Computed values

## Ni3Al (I4/mmm)
OFR2 results
density of states within about 0.2 eV of the Fermi energy: 1.305 states/eV per atom
mean Fermi velocity ⟨v<sub>F</sub>⟩: 1.800 10⁵ m/s

## Hf<sub>3</sub>WCo<sub>2</sub>Ge<sub>3</sub> (No. 38)
SevenNet-0 (machine-learned potential) results
remark: doubtful: it relaxed to a cell whose proportions differ from the given one's by over 8%
Voigt–Reuss–Hill shear modulus: 42.29 GPa
polycrystalline Young's modulus (Hill): 117.3 GPa
Poisson's ratio (Hill): 0.387
polycrystalline P-wave velocity: 4.347 km/s
shear sound speed (polycrystalline): 1.867 km/s
Debye temperature (elastic): 249.0 K

## Mg2V3O8 (C2/m)
WC results
remark: doubtful: it includes the strain energy of another functional's geometry
formation energy per atom: -2.61 eV/atom

## Ba2RuN2 (I4/mmm)
DFT-r2SCAN results
remark: doubtful: differences from other cells or methods may come from unequal k-meshes, smearings or other settings
elastic constant C<sub>44</sub>: 17.16 GPa

## PbFI, two-dimensional structure, in-plane uniaxial ε = -1%, ⊥ shortest lattice translation
N12-SX results
E<sub>vac</sub> − E<sub>VBM</sub>: 6.97 eV

## Cu2HgSiSe4 (I-42m)
vdW-DF2 results
Voigt–Reuss–Hill shear modulus: 18.51 GPa
polycrystalline Young's modulus (Hill): 48.81 GPa
elastic constant C<sub>11</sub>: 61.63 GPa
elastic constant C<sub>12</sub>: 36.21 GPa
elastic constant C<sub>13</sub>: 38.03 GPa
elastic constant C<sub>33</sub>: 55.44 GPa

## Ni<sub>3</sub>AgCuGa<sub>3</sub> (No. 25)
SevenNet-0 (machine-learned potential) results
mean atomic volume: 13.3 A^3/atom

## Nb<sub>3</sub>Se (No. 223)
DFT-HSE06 results
mean atomic volume: 16.7 A^3/atom

## NbZr<sub>3</sub>Se<sub>6</sub>Te<sub>2</sub> (No. 156)
optPBE-vdW results
mean atomic volume: 27.1 A^3/atom

## Y<sub>3</sub>NbO<sub>7</sub> (No. 62)
DFT-PBEsol results
remark: doubtful
electron effective mass m*: 2.23 mₑ

## Mg2Hg2Zn3CdS8 (Pm)
DFT-r2SCAN results
energy at which optical absorption first reaches 10 per micrometre: 3.224 eV
reflectivity R(λ = 589 nm): 19.63 %
real part of the complex refractive index at 589 nm: 2.572
589 nm extinction coefficient: 0.202
real part of the complex refractive index at 193 nm: 2.499
193 nm extinction coefficient: 1.327

## PbHgSSe (No. 10)
MS0 results
formation energy per atom: -0.21 eV/atom

## Y<sub>3</sub>Sc<sub>3</sub>RhPbSi (No. 174), ε<sub>biax</sub> = -1.2% in the (0001) plane
PET-MAD-S 1.6 (machine-learned potential) results
mean atomic volume: 23.6 A^3/atom

## Ba2SiOSe3 (P21/m)
DFT-HSE06 results
crystal density: 4.278 g/cm^3
mean NN distance: 2.254 Å
unit cell dimension a: 6.806 Å
b-axis length: 7.033 Å
lattice parameter c: 9.308 Å
conventional unit cell angle β: 104.5 °

## AgPtIn3 (P2/m)
DFT-r2SCAN results
crystal density: 10.15 g/cm^3
mean NN distance: 2.759 Å
unit cell dimension a: 5.593 Å
b-axis length: 4.669 Å
lattice parameter c: 8.109 Å
conventional unit cell angle β: 90.75 °

## SnSi<sub>3</sub>O<sub>8</sub> (No. 71), [100] axis strained uniaxially by -2.25%
DFT-r2SCAN results
direction-averaged hole mass m<sub>h</sub> (harmonic mean): 1.388 mₑ
elastic strain energy: 8.198 meV/atom
tension-positive uniaxial stress: -13.11 GPa

## TiRh<sub>4</sub>Zn<sub>2</sub>Ge (No. 123)
DFT-HSE06 results
K<sub>0</sub>: 216 GPa

## Ga2AlNAs2 (P-3m1)
WC results
formation energy per atom: 0.06 eV/atom

## Ca2LaInS4 (Cmmm)
r2SCANh results
calculated electronic band gap: 1.28 eV

## ScOI (C2/m)
DD-r2SCANH results
calculated lowest direct bandgap: 4.054 eV

## WRhCoCu (F-43m)
DFT-r2SCAN results
remark: doubtful
net magnetic moment μ: 0.29 Bohr magnetons per atom

## Pb<sub>4</sub>HgSe<sub>5</sub> (No. 166)
DFT-PBEsol results
calculated lowest direct bandgap: 0.286 eV

## K2NiF4-type Ca2GeO4 (I4/mmm), +0.75% biaxial strain in the (001) plane
revTPSS results
direction-averaged hole mass m<sub>h</sub> (harmonic mean): 1.252 mₑ
elastic strain energy: 0.420 meV/atom
average of the two in-plane principal stresses (tension taken as positive): 1.836 GPa

## beta-Cr<sub>2</sub>N
DFT-PBEsol results
mean atomic volume: 9.3 A^3/atom
experiment: volume = 9.97 Å³/atom (diffraction)